FeCu₃Co₄Mn₄Ni₄ in I4mm, no. 107 / r²SCAN / magnetic moment per atom 1.61 μB/atom
ZrW₅N₆ in C2/m, no. 12 / PW91 / electronic density of states near the Fermi level (within about 0.4 eV) 0.427 states/eV per atom
Y₃AlN₄ in Cm, no. 8 / r²SCAN (remark: doubtful) / hole effective mass (harmonic mean over directions) 1.216 m₀
In₂Ga₃B₃N₈ in Pm, no. 6 / PBE0@PBE / calculated energy gap 2.22 eV
Al2SbAs in P-4m2 / PET-OMat-S (machine-learned potential) / V/N 26.8 A^3/atom
ordered In₀.₅Ga₀.₃₇₅Al₀.₁₂₅N in Pm, no. 6, under +4.5% shear between [001] and [010] / AM05 / hole effective mass (harmonic mean over directions) 0.236 m₀ / strain energy E_s 4.925 meV per atom / tangential stress 2.608 GPa
WSSe in P-3m1 / GW (G0W0 from PBE) / calculated min. direct gap 2.141 eV; vs expt.: WSSe (alloy, P63/mmc): optical gap 1.77 eV (1 layer, micro-photoluminescence peak)
siderite (FeCO3) in R-3c, -0.8% biaxial strain in the (0001) plane / PBE / electronic density of states near the Fermi level (within about 0.2 eV) 0.901 states/eV per atom / spin polarization around the Fermi energy -100 % / largest local spin magnetic moment μ_spin 3.638 μ_B / strain energy E_s 0.853 meV per atom / half-trace of the in-plane stress tensor (compression negative) -1.776 GPa; vs expt.: unstrained FeCO3 (calcite type, R-3c): ordered moment 5 μB (for Fe, neutron diffraction)
MgCd2Zn2S5 in R3m / PET-OMat-S (machine-learned potential) (remark: without LO-TO splitting) / highest phonon wavenumber at q = 0 (without LO–TO splitting) 372 1/cm
Hf3SnO8 in Cmmm / PBEsol / lowest Γ-point phonon frequency excluding acoustic modes (imaginary reported as negative) -268.0 1/cm
YSc₂Al₂N₅ in R3̄m, no. 166 / MACE-MPA-0 (machine-learned potential) (remark: without LO-TO splitting) / highest phonon wavenumber at q = 0 (without LO–TO splitting) 668 1/cm
ordered In₀.₅Ga₀.₅Se₀.₇₅Te₀.₂₅, 2D form, both in-plane lattice constants changed by +1.5% / PBEsol (remark: doubtful) / E_vac − E_CBM 4.32 eV
AlNi in R-3m / PBEsol / ρλ figure of merit for basal-plane transport 11.14 10⁻¹⁶ Ω m² / ρ × λ parallel to the c axis 6.663 10⁻¹⁶ Ω m²
hafnium(III) nitride (HfN) in P6₃mc, no. 186, external pressure of 5 GPa / PBEsol / V/N 14.0 A^3/atom; vs expt.: HfN (Fm-3m) at ambient pressure: volume 11.53 Å³/atom (diffraction)
YScInN₃ in I4mm, no. 107, (100) in-plane biaxial strain of -2% / r²SCAN / calculated min. direct gap 0.959 eV
ordered Pb₂CdSe₂Te₀.₅S₀.₅ in Amm2, no. 38 / PBEsol / enthalpy of formation -0.44 eV atom⁻¹